DFT results

Task: estimate the r2SCANh result for Ge14MgO48ReSr16 (Fm-3m, no. 225).
Answer: theoretical VBM–CBM gap 1.22 eV

Task: estimate the HSE06+D3 result for GeSeS (P21/c).
Answer: theoretical VBM–CBM gap 2.72 eV

Task: estimate the HSE06 result for In4AsP3 (Amm2).
Answer: theoretical VBM–CBM gap 1.11 eV

Task: estimate the HSE06 result for Fe5O12Y3 garnet.
Answer: theoretical VBM–CBM gap 3.21 eV
In experiments on it, the band gap is 3.0 eV.

Q: What does HSE06 give for perfluoropentacene (C22F14) (P21/c)?
A: The theoretical VBM–CBM gap is 0.75 eV.
As measured, C22F14 (P21/c) has an optical gap of 1.78 eV (film, spectroscopic ellipsometry).

Task: estimate the r²SCAN result for Pr2O2S (P-3m1) (remark: 4f levels left out).
Answer: theoretical VBM–CBM gap 3.20 eV

Task: estimate the HSE06 result for Zn8Se7S (F-43m).
Answer: theoretical VBM–CBM gap 2.53 eV

Task: estimate the r2SCAN+U result for Cu28La3O48Y (Fm-3, no. 202).
Answer: theoretical VBM–CBM gap 0.63 eV

Q: What does an optimally tuned hybrid with spin-orbit coupling give for N3SrW (P1, no. 1)?
A: The theoretical VBM–CBM gap is 1.84 eV.

Task: estimate the r²SCAN result for B6Cr2Li (P6/mmm, no. 191).
Answer: theoretical VBM–CBM gap 0.00 eV

Q: What does r2SCANh give for Ag16Cd8GeS32Si7 (Cm, no. 8)?
A: The theoretical VBM–CBM gap is 2.13 eV.

Task: estimate the HSE06 result for Ag16PtSn7Te16Se8 (Pm).
Answer: theoretical VBM–CBM gap 0.29 eV

Q: What does HSE06 give for NaAg7(P2O7)4 (C2)?
A: The theoretical VBM–CBM gap is 1.04 eV.

Q: What does G0W0 with spin-orbit coupling give for ordered In0.25Al0.75Sb (P-43m, no. 215)?
A: The theoretical VBM–CBM gap is 1.46 eV.

Task: estimate the HSE06 result for Ga2O5Zn2 (R3m, no. 160).
Answer: theoretical VBM–CBM gap 2.98 eV

Task: estimate the DD-r2SCANH with spin-orbit coupling result for O8SnZr3 (P1, no. 1).
Answer: theoretical VBM–CBM gap 5.95 eV